First-principles data

In experiments on Nb (Im-3m), the volume is 18.56 Å³/atom (diffraction).
Q: What does mBEEF give for Nb (Pm3̄n, no. 223)?
A: The V/N is 18 Å3/atom.

Q: What does MS-PBEl give for TaAu3 (Fm-3m)?
A: The theoretical E_gap is 0.0 eV.

Task: estimate the GGA-PBEsol result for the Ag-Cu-Ni-Sn compound AgCu₄NiSn₂ (Pm, no. 6).
Answer: electronic density of states near the Fermi level (within about 0.2 eV) 0.384 states/eV per atom

Task: estimate the HSE06 hybrid DFT result for Ga2S2Te (I41md) (+1% uniaxial strain along [100], other dimensions held) (remark: doubtful).
Answer: me* 0.43 m₀

Task: estimate the MACE-MPA-0 (machine-learned potential) result for the Fe-Co-Ni compound FeCo₃Ni (P2₁/m, no. 11) (remark: without LO-TO splitting).
Answer: top zone-centre optical mode 232 cm-1

Measurements on unstrained Bi (R-3m) find a volume of 35.39 Å³/atom (diffraction).
Task: estimate the WC result for rhombohedral Bi (-2% biaxial strain in the (10-10) plane) (remark: doubtful: this method may have relaxed the cell to another structure than the given one).
Answer: V/N 35 Å3/atom

Q: What does r2SCAN meta-GGA give for the lead germanide PbGe₃ (P4̄m2, no. 115)?
A: The mass density is 6.513 g/cm³, the ⟨dNN⟩ is 2.560 Å, the a-axis lattice constant is 4.224 Å, the cell length c is 6.074 Å and the average Pb-site bond length (4 nearest neighbors) is 2.693 Å.

Task: estimate the TM result for the Ba-Au-Al compound BaAu₂Al₂ (P4/nmm, no. 129) (at 2 GPa).
Answer: theoretical E_gap 0.0 eV

Q: What does HSE06 hybrid DFT give for the U-Al compound UAl₃ (Pm3̄m, no. 221) (+2.25% uniaxial strain along [001]) (remark: not the ground state)?
A: The electronic density of states near the Fermi level (within about 0.2 eV) is 0.385 states/eV per atom, the DOS spin polarization near EF is 0.79 %, the largest local magnetic moment (spin contribution) is 2.390 Bohr magnetons, the strain energy is 4.763 meV atom⁻¹ and the uniaxial normal stress (compression negative) is 3.350 GPa.

Q: What does LAK give for r-TiAl₂ (at 5 GPa)?
A: The electronic density of states near the Fermi level (within about 0.4 eV) is 0.381 states/eV per atom.

Q: What does DFT-LDA give for the cadmium indium bismuth telluride CdInBiTe (R3m, no. 160)?
A: The bulk modulus is 45 GPa.

Measurements on Sr3V2O8 (rhombohedral, R-3m) find an optical gap of 3.85 eV (fundamental absorption boundary, optical absorption).
Q: What does SOGGA11 give for the strontium vanadium oxide Sr₃V₂O₈ (C2, no. 5)?
A: The theoretical E_gap is 3.8 eV.

Task: estimate the rVV10 result for LuScH₂ClI₃ (P3m1, no. 156).
Answer: softest optical mode frequency at q = 0 (negative if unstable) 10.76 cm-1

Task: estimate the GGA-PBEsol result for K₂Al₂S₃Te (C2, no. 5).
Answer: GH 11.17 GPa, E_VRH 29.65 GPa, polycrystalline Poisson's ratio ν (Hill average) 0.328, polycrystalline longitudinal sound velocity 4.026 km s⁻¹ and polycrystalline shear wave velocity 2.039 km s⁻¹

Task: estimate the GGA-PBEsol result for the europium nickel germanide EuNiGe₃ (I4mm, no. 107) (remark: doubtful: the average over energy may be far from the value at the Fermi level itself, and can even change the other way).
Answer: electronic density of states near the Fermi level (within about 0.2 eV) 0.663 states/eV per atom and DOS spin polarization near EF 50.40 %

Task: estimate the r2SCAN meta-GGA result for Rh2Pt4In7Sn (Pm).
Answer: V/N 21 Å3/atom

Q: What does r2SCAN meta-GGA give for In₈AlGaP₆Sb₄ (C2, no. 5)?
A: The V/N is 28 Å3/atom.

Task: estimate the rev-vdW-DF2 result for Si2H2Cl4 (P21/c).
Answer: theoretical smallest direct gap 4.577 eV

Task: estimate the GGA-PBEsol result for the scandium tin phosphide Sc₃SnP₂ (P6₃/mmc, no. 194) (remark: without LO-TO splitting).
Answer: top zone-centre optical mode 365 cm-1

Q: What does r2SCAN meta-GGA give for AgSbF₄ (P4/mmm, no. 123)?
A: The me* is 0.50 m₀.

Measurements on unstrained NpSn3 (Pm-3m) find a volume of 24.77 Å³/atom (diffraction).
Task: estimate the r2SCAN meta-GGA result for the Np-Sn compound NpSn₃ (Pm3̄m, no. 221) (+4.5% biaxial strain in the (001) plane).
Answer: V/N 27 Å3/atom

Task: estimate the HSE06 hybrid DFT result for the lithium ruthenium oxide Li₄RuO₄ (I4/m, no. 87).
Answer: V/N 10 Å3/atom

Q: What does GGA-PBEsol give for WMoSi₄C₆ (P3m1, no. 156)?
A: The V/N is 11 Å3/atom.

Q: What does PET-OMAD-S (machine-learned potential) give for the rubidium mercury thallium chloride RbHgTlCl₆ (P312, no. 149)?
A: The E_form is -1.0 eV atom⁻¹.